Computed values

compound & space group & system & theory & calculated energy band gap [eV] & observed \\
\hline
ZrPdNiGa & F-43m & on the lattice of ZrPdNiSn & r2SCAN+rVV10 & 0.00 & - \\
BaTiAs$_{2}$O$_{8}$ & P$\bar{3}$ & - & DFT-PBEsol & 2.77 & - \\
Mg$_{4}$Se$_{3}$Te & Cm & - & DFT-r2SCAN & 2.67 & - \\
Ag$_{3}$NbS$_{2}$TeSe & Cm & (001) in-plane biaxial strain of +1% & DFT-PBEsol & 1.25 & - \\
ScBiS & P4/nmm & - & DFT (LDA) & 0.00 & - \\
Au5Cd & P-62m & - & HSEsol & 0.00 & - \\
Cu$_{7}$Co & Fm$\bar{3}$m & lattice fixed to that of Rh$_{7}$Co & DFT-r2SCAN & 0.00 & - \\
MgHg$_{2}$Te$_{3}$ & I$\bar{4}$m2 & - & DFT-HSE06 & 0.87 & - \\
K$_{2}$NiSe$_{2}$ & Immm & - & DFT-r2SCAN & 0.73 & - \\
RbCsMgBr$_{2}$Cl$_{2}$ & I4mm & - & BLYP & 4.27 & - \\
Ir$_{2}$Zn$_{3}$ & P$\bar{3}$m1 & - & DFT-HSE06 & 0.00 & - \\
Sc3AlN4 & Pm-3m & -1.5% uniaxial strain along [001] & DFT-HSE06 & 1.38 & - \\
Li$_{2}$Tl$_{2}$STe$_{3}$ & C2 & (001) in-plane biaxial strain of -1% & DFT (LDA) & 0.56 & - \\
A15 vanadium-gallium & Pm$\bar{3}$n & (001) in-plane biaxial strain of +1.5% & DFT-HSE06 & 0.00 & unstrained V3Ga (β, Cr3Si type, Pm-3n): band gap = 0 eV (a metal, no gap) \\
Ca$_{3}$InO & Pm$\bar{3}$m & at a pressure of 4 GPa & DFT-HSE06 & 0.00 & - \\
SnGe$_{3}$Si$_{8}$ & P3m1 & - & DFT-HSE06 & 0.53 & - \\
sodium bismuth sulfide & R$\bar{3}$m & lattice fixed to that of CuBiS$_{2}$ & HISS & 1.41 & NaBiS2 (alloy, Fm-3m): band gap = 1.4 eV (nanostructure, optical absorption) \\
Nb$_{2}$Ru$_{4}$Mo$_{3}$ & P$\bar{3}$m1 & - & TM & 0.00 & - \\
Ca$_{3}$Zn & Pm$\bar{3}$m & lattice fixed to that of Ca$_{3}$Mg & DFT-PBEsol & 0.00 & - \\
NiAu & P4/nmm & at a pressure of 4 GPa & WC & 0.00 & - \\
Li$_{4}$AgAu$_{3}$Se$_{4}$ & C2/m & lattice fixed to that of Li$_{4}$AgAu$_{3}$S$_{4}$ & RS-DDH & 1.88 & - \\
Mg$_{2}$Sc$_{2}$Au$_{2}$AgZn & P$\bar{4}$m2 & - & DFT-HSE06 & 0.00 & - \\
half-Heusler ScPdBi & F-43m & - & r2SCAN0 & 0.99 & - \\
Cr$_{2}$InGaO$_{6}$ & Pm & lattice fixed to that of Mo$_{2}$InGaO$_{6}$ & BEEF-vdW & 0.00 & - \\